{"compound": "ZnSiO₃", "space_group": "C2/m", "system": "+3% strain along [010], no Poisson relaxation", "method": "DFT (PBE)", "remark": "without LO-TO splitting", "maximum zone-center phonon frequency (no LO-TO splitting) [cm⁻¹]": 860}
{"compound": "rock-salt RbI", "system": "under an applied pressure of 3 GPa", "method": "rSCAN", "theoretical VBM–CBM gap [eV]": 4.81, "lab value": "RbI (rocksalt, Fm-3m) at ambient pressure: band gap = 6.1 eV"}
{"compound": "SnGeS₂Se₂", "system": "two-dimensional crystal", "method": "DFT-LDA", "average in-plane Young's modulus of the sheet [N/m]": 71.91}
{"compound": "BaCd₂Sb₂", "space_group": "Cmc2₁", "method": "DFT (PBEsol)", "D_calc [g cm⁻³]": 6.605, "mean nearest-neighbour distance [Å]": 2.993, "a [Å]": 4.561, "unit cell dimension b [Å]": 18.78, "c-axis lattice parameter [Å]": 7.112, "Cd-site bond distance averaged over the first neighbor shell [Å]": 3.255}
{"compound": "Cd₃BiSb", "space_group": "Cmme", "method": "PET-OMAD-S (machine-learned potential)", "VRH shear modulus G [GPa]": 5.71, "VRH-averaged elastic modulus E [GPa]": 16.34, "largest normal-mode wavenumber at the simulation cell's Brillouin-zone center [cm⁻¹]": 144.0}
{"compound": "GaAl₂As₃", "space_group": "P3m1", "system": "+1.6% strain along [11̄00], no Poisson relaxation", "method": "DFT-LDA", "electron effective mass m* [m_0]": 0.07}
{"compound": "BiTeF", "space_group": "P6₃mc", "method": "PET-MAD-S 1.6+D3(BJ) (machine-learned potential)", "lowest optical-branch frequency at the BZ center (negative for an imaginary mode) [cm⁻¹]": 12.30}
{"compound": "Sn6S5Se", "space_group": "Amm2", "method": "rev-vdW-DF2", "a [Å]": 12.40, "unit cell dimension b [Å]": 4.114, "c-axis lattice parameter [Å]": 11.57, "D_calc [g cm⁻³]": 5.350, "mean nearest-neighbour distance [Å]": 2.628, "minimum distance from Sn to its nearest neighbors [Å]": 2.604}
{"compound": "orthorhombic InS", "space_group": "Pnnm", "system": "under an applied pressure of 3 GPa", "method": "DFT (PBEsol)", "volume [Å³ per atom]": 21.3, "lab value": "InS (Pnnm) at ambient pressure: volume = 23.29 Å³/atom (diffraction)"}
{"compound": "HfSnS₂Se₂", "space_group": "P2/m", "method": "PBE+D3(BJ)", "electronic density of states at the Fermi level N(EF) [states/eV per atom]": 0.144, "VRH shear modulus G [GPa]": 19.16, "VRH-averaged elastic modulus E [GPa]": 48.59}
{"compound": "Hf3Zr2N5", "space_group": "Immm", "system": "+2% biaxial strain in the (100) plane, other dimensions held", "method": "DFT (PBE)", "theoretical VBM–CBM gap [eV]": 0.00}
{"compound": "In6Al2P7As", "space_group": "P3m1", "method": "PET-OMAD-S (machine-learned potential)", "volume [Å³ per atom]": 24.4}